Benchmark for SrMgIn3 (I-4m2)

### Lattice constant a
| source | value | notes |
|---|---|---|
| expt. | 4.689 Å | single crystal, single-crystal X-ray diffraction |
| r²SCAN | 4.701 Å | calculated |

### Lattice constant c
| source | value | notes |
|---|---|---|
| expt. | 12.629 Å | single crystal, single-crystal X-ray diffraction |
| r²SCAN | 12.64 Å | calculated |